Calculated properties

DFT-r2SCAN run on IrCuAl6 (P-6m2) finished: volume per atom = 15.2 Å3/atom
DFT-HSE06 run on K2MgGeS4 (I-42m) finished: computed lowest direct bandgap = 4.207 eV
DFT-PBEsol run on La2Cu2PbSn (P-6m2, #187) finished: average DOS within approximately ±0.2 eV of the Fermi level = 0.301 states/eV per atom
WC run on RbBeP (P63/mmc, #194) finished: computed lowest direct bandgap = 0.638 eV
DFT (LDA) run on BNH2 (P43212, #96), pressure: 2 GPa finished: effective mass of electrons = 1.28 m₀
DFT-HSE06 run on LiScHf2O6 (R3, #146) finished: E_f = -3.48 eV/atom
DFT-PBEsol run on Mg3AlN3 (P63/mmc) finished: volume per atom = 13.7 Å3/atom
DFT-PBEsol run on La2Cu2O5 (Pbam, #55), +1.6% biaxial strain parallel to (100) finished: average DOS within approximately ±0.4 eV of the Fermi level = 0.245 states/eV per atom, total energy per atom referenced to zero strain = 3.596 meV atom⁻¹, half-trace of the in-plane stress tensor (compression negative) = 2.983 GPa
MACE-MPA-0 (machine-learned potential) run on TiCo2P2 (I4/mmm) finished: E_f = -0.77 eV/atom
DFT (LDA) run on Ni2CuSb (P4/mmm, #123) finished: E_f = -0.09 eV/atom
MS2 run on KRuAlH6 (P312) (remark: doubtful) finished: mh* (harmonic average over directions) = 8.083 m₀
BLYP run on BaLaPt (P4/nmm, #129) (remark: doubtful) finished: average DOS within approximately ±0.2 eV of the Fermi level = 1.047 states/eV per atom
WC run on tungsten (Fd-3m, #227), +2.25% biaxial strain parallel to (001) finished: average DOS within approximately ±0.2 eV of the Fermi level = 1.229 states/eV per atom
DFT-r2SCAN run on rock-salt yttrium arsenide (remark: without LO-TO splitting) finished: highest-frequency Γ mode without LO–TO splitting = 176 1/cm
DFT-r2SCAN run on Ca2Ag4Zn3Ga (P-4m2, #115) (remark: doubtful) finished: average DOS within approximately ±0.2 eV of the Fermi level = 0.401 states/eV per atom
DFT-r2SCAN run on Ga5Al3Se7S (P3m1, #156) finished: computed lowest direct bandgap = 1.304 eV
B3LYP run on Y2LuScS6 (C2/m, #12) finished: computed lowest direct bandgap = 2.305 eV
optB88-vdW run on LaPdZn (Pnma, #62) finished: average DOS within approximately ±0.4 eV of the Fermi level = 0.678 states/eV per atom
rVV10 run on MnCo2Ge (Fm-3m, #225), biaxially strained by +2% in the (111) plane, cell otherwise fixed finished: magnetic moment per atom = 1.25 Bohr magnetons per atom; vs experimental value: unstrained MnCo2Ge (Fm-3m): saturation moment per atom = 1.278 μB (saturation magnetisation)
SevenNet-l3i5 (machine-learned potential) run on K2Ru4As3P (Amm2, #38) finished: E_f = -0.49 eV/atom
DFT (LDA) run on RbNiO6I (P312, #149), pressure: 3 GPa finished: volume per atom = 14.3 Å3/atom
SevenNet-0 (machine-learned potential) run on Ti2GaC (R3m, #160) finished: volume per atom = 13.8 Å3/atom
DFT-r2SCAN run on Ti2TaNi (P4/mmm, #123) finished: ρ_calc = 8.971 g/cm^3, average nearest-neighbor distance = 2.679 Å, lattice constant a = 2.930 Å, c-axis lattice parameter = 7.231 Å, average of the 8 shortest interatomic distances from the Ni site = 2.603 Å
GFN1-xTB (tight binding) run on Pb4SSe2Te (R3m), R3m order with 30% unlike pairs finished: volume per atom = 26.3 Å3/atom